First-principles data

compound, space group, system, functional, remark, result, experiment
Ta3Si, I-4, -, r2SCAN, -, N(E) within ~0.4 eV of EF 0.601 states/eV per atom, -
C₁₄H₂₀CuF₁₂N₂O₂, P2/c, at 1.5 GPa, LDA, -, calculated energy gap 1.17 eV, -
barium manganese trioxide, P-3m1, -, SevenNet-0 (machine-learned potential), not the ground state, average volume per atom 13.4 A^3/atom, BaMnO3 (P63/mmc): volume 13.03 Å³/atom (diffraction)
Fe₆Si, R-3m, -, PBEsol, -, net spin moment 1.67 μ_B/atom, -
Rb₅AgAs₂, R-3m, -, HSE06, -, calculated energy gap 1.04 eV, -
MgIrSn₂, Cmcm, -3% uniaxial strain along [001], r2SCAN, -, average volume per atom 20.2 A^3/atom, -
C18H10Cl2, P-1, at 6 GPa, r²SCAN+D3(BJ), -, calculated energy gap 0.76 eV, -
Mn₃NiAl₄, Fmmm, -, PBEsol, -, average volume per atom 12.3 A^3/atom, -
lanthanum lutetium oxide, Pnma, -3.6% biaxial strain in the (100) plane, r2SCAN, -, average volume per atom 14.1 A^3/atom, -
carbon dioxide-III, -, at 4 GPa, r2SCAN, -, hole conductivity effective mass (directional harmonic mean) 2.288 m_0, -
C₃H₅N₃O₈, Cmc2₁, "-1.5% biaxial strain in the (001) plane, other dimensions held", rVV10, -, "strain-induced change in total energy 0.729 meV per atom; average in-plane normal stress (+ tensile, − compressive) -0.804 GPa", -
Cd₂HgSe₃, Imm2, -, PBEsol, -, heat of formation -0.44 eV per atom, -
zinc-blende TiC, F-43m, -, HSE06, -, calculated minimum direct band gap 1.150 eV, -
Ag2AlGaSe4, I-4, -, r2SCAN, -, average volume per atom 24.7 A^3/atom, -
Pd₂B, I4/mcm, on the lattice of Co2B, HSE06, -, N(E) within ~0.4 eV of EF 0.244 states/eV per atom; G_Hill 165.6 GPa; polycrystalline Young's modulus (Hill) 465.6 GPa; elastic tensor component C11 1111 GPa; elastic tensor component C12 789.0 GPa; elastic tensor component C13 637.2 GPa, -
InC₄O₂F₂, P-1, -, HSE06, -, calculated minimum direct band gap 2.126 eV, -
Ag₃Cu, Pmmn, -, MS-B86bl, -, N(E) within ~0.2 eV of EF 0.301 states/eV per atom, -
Zr3Ti5Si8, Pm, -, mBEEF, -, N(E) within ~0.4 eV of EF 0.355 states/eV per atom, -
Sc3YN2, P63/mmc, at 2 GPa, PBEsol, -, calculated energy gap 0.00 eV, -
Fe₂CoPt₂Ni₃, Pmmm, -, AM05, -, N(E) within ~0.2 eV of EF 0.715 states/eV per atom; spin polarization P close to the Fermi level -45.40 %; largest single-site spin moment (m_max) 2.947 Bohr magnetons, -
HfRuGe, Ima2, -, PET-OMat-S (machine-learned potential), -, heat of formation -0.75 eV per atom, -
Ga₂Al₃P₅, R3m, -, HSE06, -, calculated energy gap 2.26 eV, -
Ru₃CoAgAl₄, Fmm2, -, HSE06, -, calculated energy gap 0.00 eV, -
MoW₃Te₈, Imm2, -1% biaxial strain in the (010) plane, r²SCAN+rVV10, doubtful, hole conductivity effective mass (directional harmonic mean) 0.523 m_0, -